| Crystal | Space group | Theory | Equilibrium volume at room temperature (r2SCAN + phonons) [Å3/atom] | experimental value |
|---|---|---|---|---|
| KLiTe | P4/nmm | r2SCAN, at 300 K with vibrations | 30.96 | volume = 30.12 Å³/atom (diffraction) |
| rock-salt ScSb | Fm-3m | r2SCAN, at 300 K with vibrations | 25.72 | volume = 25.14 Å³/atom (diffraction) |
| Y5Mo2O12 | C2/m | r2SCAN, at 300 K with vibrations | 13.29 | volume = 13.10 Å³/atom (diffraction) |
| SrBiO3 | P21/c | r2SCAN, at 300 K with vibrations | 15.68 | volume = 15.38 Å³/atom (diffraction) |
| zirconium orthogermanate (ZrGeO4) | I41/a | r2SCAN, at 300 K with vibrations | 10.57 | volume = 10.41 Å³/atom (diffraction) |
| MoZn7 | Fm-3m | r2SCAN, at 300 K with vibrations | 14.50 | - |
| Mn4Sb3As | P-6m2 | r2SCAN, at 300 K with vibrations | 21.05 | - |
| LiBiF4 | I41/a | r2SCAN+rVV10, at 300 K with vibrations | 13.04 | volume = 13.25 Å³/atom (diffraction) |
| CaNi12B6 | R-3m | r2SCAN, at 300 K with vibrations | 10.05 | volume = 10.22 Å³/atom (diffraction) |
| sillenite Bi12TiO20 | - | r2SCAN, at 300 K with vibrations | 16.45 | volume = 16.09 Å³/atom (293 K, diffraction) |
| hexagonal ScRuSi | - | r2SCAN, at 300 K with vibrations | 15.49 | - |
| orthorhombic perovskite scandium orthoaluminate | - | r2SCAN, at 300 K with vibrations | 9.40 | volume = 9.30 Å³/atom (diffraction) |